Calculated properties

crystal & symmetry & system & method & remark & result & observed \\
\hline
CsCl-type RhIn & Pm-3m & -2% biaxial strain in the (001) plane & PBEsol & - & N(E) within ~0.2 eV of EF 0.355 states/eV per atom; average Fermi velocity 6.260 10⁵ m/s; average of the two in-plane principal stresses (tension taken as positive) 0.284 GPa & - \\
KBaSF & P4/nmm & - & CAM-B3LYP & - & theoretical lowest direct band-gap energy E_dir 6.655 eV & - \\
W4Si3Ge5 & Imm2 & under 15 GPa & r2SCAN+SOC & - & cell volume per atom 13.5 A^3/atom & - \\
Sr2GeO4 & I4/mmm & +1% biaxial strain in the (001) plane & rigid-ion Morse (force field) & - & E_strained − E_unstrained 1.605 meV atom⁻¹; average of the two in-plane principal stresses (tension taken as positive) 1.897 GPa & - \\
FrBiF6 & R-3 & - & r2SCAN & doubtful: two programs disagree under PBEsol & cell volume per atom 19.7 A^3/atom & - \\
Hg4SSeTe2 & I-42m & - & HSE06 & - & theoretical Eg 0.00 eV & - \\
FrCsAt2 & P4/mmm & -1.6% biaxial strain in the (001) plane & r2SCAN & - & static k value 7.1 & - \\
Rb3RhF6 & R-3 & - & PBEsol & - & direction-averaged optical dielectric constant 2.369; isotropically averaged refractive index n(λ → ∞) 1.539; birefringence (ne − no) 0.007 & - \\
La2RhGe & Amm2 & - & PBEsol & - & lowest zone-center optical phonon frequency (negative if imaginary) 61.17 cm⁻¹ & - \\
AuCNS & Pnnm & - & M11-L & - & me* 0.82 m0 & - \\
MoAuAl & I4mm & - & PBEsol & - & N(E) within ~0.2 eV of EF 0.567 states/eV per atom; average Fermi velocity 4.024 10⁵ m/s; isotropic shear modulus μ (Hill approximation) 44.66 GPa; Hill-averaged Young's modulus 124.2 GPa; elastic constant C11 297.5 GPa; elastic constant C12 131.8 GPa & - \\
BaAgAl3 & I4mm & fixed BaAgGa3 cell & r2SCAN & - & N(E) within ~0.2 eV of EF 0.448 states/eV per atom; direction-averaged Drude plasma frequency 5.020 eV; free-carrier plasma energy in the ab plane 5.326 eV; directionally averaged resistivity–mean free path product 14.16 10⁻¹⁶ Ω m²; product of resistivity and electron mean free path in the ab plane 12.25 10⁻¹⁶ Ω m²; c-axis resistivity scaling figure of merit (ρ0λ) 20.59 10⁻¹⁶ Ω m² & - \\
SnSiSe4 & I-4 & - & r2SCAN & - & lowest zone-center optical phonon frequency (negative if imaginary) 56.89 cm⁻¹; Tr(κL)/3 at 300 K 2.986 W/m-K; basal-plane (⊥ c) lattice thermal conductivity at T = 300 K 2.612 W/m-K; Tr(κL)/3 at 300 K with zero isotopic mass variance 3.055 W/m-K & - \\
CoCuIn3 & P3m1 & - & SevenNet-0 (machine-learned potential) & - & isotropic shear modulus μ (Hill approximation) 19.69 GPa; Hill-averaged Young's modulus 55.17 GPa; elastic constant C11 112.3 GPa; elastic constant C12 83.33 GPa; elastic constant C13 74.05 GPa; elastic constant C33 149.8 GPa & - \\
LiMgPtAs & F-43m & - & PBEsol & - & volumetric mass density 8.268 g/cm3; ⟨dNN⟩ 2.698 Å; a-axis lattice constant 6.232 Å; average distance from the As site to its 8 nearest neighbors 2.698 Å & - \\
2H β-GaSe & - & - & r2SCAN+D3(BJ) & - & a-axis lattice constant 3.754 Å; c-axis length 16.06 Å; volumetric mass density 5.037 g/cm3; ⟨dNN⟩ 2.444 Å; d_min(Ga–first shell) 2.431 Å; longest center-to-vertex distance in the Ga coordination polyhedron 2.457 Å & a = 3.755 Å (β (GaS type), β assignment uncertain), density 5.03 g/cm³ (hexagonal) \\
TaNbSi2P2 & P4mm & - & LDA (VWN) & - & N(E) within ~0.2 eV of EF 0.244 states/eV per atom & - \\
baddeleyite-type HfO2 & - & - & TASK & - & theoretical lowest direct band-gap energy E_dir 5.509 eV & smallest direct gap 5.61 eV (monoclinic, powder, 300 K, diffuse reflectance) \\
TiIr2Au & P4/mmm & fixed TiIr2Cu cell & PBEsol & - & electron-phonon resistivity at 300 K 11.9 μΩ-cm & - \\
Nb2Ni3 & Immm & fixed Nb2Pt3 cell & PBEsol & - & lowest zone-center optical phonon frequency (negative if imaginary) 62.39 cm⁻¹ & - \\
NaLi3Be2Te2S2 & Cm & - & HSE06 & - & highest Gamma-point phonon wavenumber of the calculated cell 594.0 cm⁻¹ & - \\
B4P3N & Imm2 & (010) in-plane biaxial strain of +1% & r2SCAN+rVV10 & - & a-axis lattice constant 6.151 Å; unit cell dimension b 7.374 Å; c-axis length 5.287 Å; volumetric mass density 2.079 g/cm3; ⟨dNN⟩ 1.653 Å; d_min(B–first shell) 1.477 Å & - \\
LiIr2 & Fd-3m & - & r2SCAN & - & ΔEf 0.09 eV/atom & - \\
Cu2TeBr6 & R-3 & +2.4% uniaxial strain along [1-100], other dimensions held & rVV10 & - & theoretical lowest direct band-gap energy E_dir 1.003 eV & - \\
InSn & P4/mmm & -1% uniaxial strain along [100] & optPBE-vdW & doubtful: the k-mesh, or the interpolation on it, may be too coarse & E_strained − E_unstrained 0.552 meV atom⁻¹; uniaxial tensile stress (negative in compression) -0.673 GPa & - \\
Pt2ZrS4Te2 & P3m1 & - & HSE06 & doubtful: it includes the strain energy of another functional's geometry & ΔEf -0.68 eV/atom & - \\
Na2MgSnSe4 & I-4 & - & r2SCAN & without LO-TO splitting & highest-frequency Γ mode without LO–TO splitting 296 cm⁻¹ & - \\
Li6AsP & P-6m2 & - & HSEsol & - & theoretical lowest direct band-gap energy E_dir 2.734 eV & - \\
Ca2CdIBr5 & Cm & - & r2SCANh+SOC & - & theoretical lowest direct band-gap energy E_dir 3.839 eV & - \\
MnSiO3 & R-3 & - & OFR2 & - & highest spin magnetic moment among all atomic sites 4.411 μB & - \\
TiCu2 & P6/mmm & - & EAM (force field) & - & lowest zone-center optical phonon frequency (negative if imaginary) -53.69 cm⁻¹ & - \\
metacinnabar (HgS) & - & (001) in-plane biaxial strain of +2% & r2SCAN & - & cell volume per atom 26.2 A^3/atom & unstrained HgS (F-43m): volume 25.05 Å³/atom (diffraction) \\